Calculated properties

[PBE0@PBE] Al3 As1 P2 (Imm2), (010)-oriented surface, 11.8-Å-thick slab: calculated minimum direct band gap = 2.968 eV
[DFT-PBEsol] NdMn2Si2 (I4/mmm), (100) surface, 3.9 Å film: total magnetic moment per atom = 1.85 μB/atom
[DFT-r2SCAN] Au2O3 (Fdd2), neutral O vacancy (2-fold site), 30-atom cell: average nearest-neighbor outward relaxation at the defect site = -0.176 Å, maximum displacement of a host atom from its unrelaxed position = 0.214 Å
[DFT-PBE] Mg2 N4 Si1 Sn1 (I-4), (100)-oriented surface, 7.1-Å-thick slab: WF = 5.40 eV
[MACE-MPA-0+D3(BJ) (machine-learned potential)] Mg4SeTe3 (P3m1), (11-20) surface, 11.3 Å film: E_surf = 0.45 J/m^2
[r²SCAN+rVV10] AuCu3-type YIn3 (Pm-3m), (111) surface, 7.9 Å film: WF = 4.02 eV
[DFT-r2SCAN] O5 Sn1 W1 (Cm) (remark: doubtful: it includes the strain energy of another functional's geometry): ΔE_f = -1.96 eV atom⁻¹
[PW91] A-type Sc2O3, (0001)-oriented surface, 16.6-Å-thick slab (remark: doubtful: it includes the strain energy of another functional's geometry): E_surf = 0.34 J/m^2
[DFT-PBE] Mg1 O1 (Fm-3m), (110)-oriented surface, 6.0-Å-thick slab: E_vac − E_VBM = 4.74 eV [measured: Mg1 O1 (Fm-3m): ionisation energy = 6.7 eV (MIES)]
[PW91] In1 Se1 (Pnnm), (010)-oriented surface, 22.2-Å-thick slab: calculated band gap = 0.00 eV [measured: bulk In1 Se1 (phase not stated): band gap = 1.2 eV (approximate)]
[DFT (LDA)] Pt1 Y2 Zn1 (P4/mmm), (110)-oriented surface, 12.6-Å-thick slab: DOS within ~0.2 eV of E_F = 0.695 states/eV per atom
[DFT-PBE] HfZrGe2O8 (I-4), Sb substituting for Ge (site 2 of 2), 1 in 4: total magnetic moment per cell = 0.998 μ_B, highest spin magnetic moment among all atomic sites = 0.128 μ_B
[PBE+D3(BJ)] S1 Se1 W1 (R3m), 2D sheet, 3-layer slab (remark: doubtful): EA = 3.28 eV
[PW91] Ge3 Si1 (P3m1), (11-20)-oriented surface, H-capped slab of thickness 9.9 Å: E_vac − E_VBM = 4.59 eV
[DFT-PBEsol] 3C-SiC (F-43m), (110) surface, 9.3 Å film, hydrogen-capped: E_vac − E_VBM = 4.99 eV
[PBE+D3(BJ)] S2 Sb1 Se2 Ta1 (P-6m2), neutral antisite Sb on the Se sublattice, 24-site supercell: average nearest-neighbor outward relaxation at the defect site = 0.215 Å, maximum displacement of a host atom from its unrelaxed position = 0.462 Å
[DFT (LDA)] Ga2 S1 Te1, 2D sheet (remark: doubtful): E_vac − E_VBM = 5.62 eV
[DFT-PBEsol] GeSi2C2Sn (Cm): ΔE_f = 0.32 eV atom⁻¹
[HSE06+D3(BJ)] 9R-ZnS (R3m): calculated band gap = 3.67 eV [measured: ZnS (phase not stated): band gap = 3.68 eV (300 K, direct)]
[DFT-PBEsol] Al1 Fe1, (110)-oriented slab, ≈8 Å thick, Al → Co substitution at the outermost Al sites: WF = 5.01 eV
[DFT-PBE] Cd1 Mn4 S8 Zn1 (F-43m): mass density = 4.413 g cm⁻³, average distance from each atom to its closest neighbor = 2.352 Å, lattice parameter along the a axis = 9.947 Å, average distance d_avg from Zn to the 4 nearest atoms = 2.367 Å, average distance d_avg from Cd to the 4 nearest atoms = 2.464 Å
[DFT-PBEsol] C1 N1 Zr3 (R-3), neutral C self-interstitial, 30-atom supercell, referenced to the pure elements: defect formation enthalpy ΔH_f = -1.50 eV
[DFT-PBEsol] Cl1 Sc1 Te1, 2D sheet, +1% in-plane biaxial strain: lattice parameter along the a axis = 3.899 Å, vertical distance between the top and bottom atoms = 3.121 Å
[revPBE+D3(BJ)] CaBi2 (Cmcm): DOS within ~0.2 eV of E_F = 0.366 states/eV per atom
[DFT-PBE] Se1 Te5 (P1): ΔE_f = 0.00 eV atom⁻¹
[DFT-PBEsol] Al5 As3 Ga1 N3 (P3m1), As-site Se (next to 4 Al), 1/12 substitution: DOS within ~0.4 eV of E_F = 0.107 states/eV per atom
[DFT-PBEsol] As1 Mn1 (Pnma), (001)-oriented surface, 11.9-Å-thick slab: WF = 4.75 eV
[HSEsol] InGaS2 (Pmn21), (100) surface, 7.6 Å film: calculated minimum direct band gap = 2.024 eV
[DFT (LDA)] Ge2NBr (Pmn21), sheet, 1 layer (remark: doubtful): reciprocal of the direction-averaged inverse hole effective mass = 0.614 m_e
[DFT (LDA)] Ge1 O4 Si1 (P-42_1m), (100)-oriented surface, 8.6-Å-thick slab (remark: doubtful: it includes the strain energy of another functional's geometry): E_surf = 1.50 J/m^2
[r²SCAN+D3(BJ)-ATM] Al3 O6 Sc1 (R3), neutral Al vacancy (site 2 of 3), 40-site supercell: total magnetic moment per cell = 3 μ_B, highest spin magnetic moment among all atomic sites = 0.517 μ_B
[MACE-MPA-0 (machine-learned potential)] anti-ThCr2Si2-type Ce2BiO2 (I4/mmm): cell volume per atom = 21.2 Å³ per atom [measured: volume = 22.35 Å³/atom (diffraction)]